{"compound": "ordered WGe₀.₅Si₁.₅", "space_group": "P4mm, tetragonal", "method": "HSE06", "volume [Å³/atom]": 13.8}
{"compound": "Y₂C (yttrium hypocarbide)", "space_group": "Cmcm, orthorhombic", "method": "PBEsol", "volume [Å³/atom]": 22.8, "observed": "Y2C (R-3m): volume 22.71 Å³/atom (diffraction)"}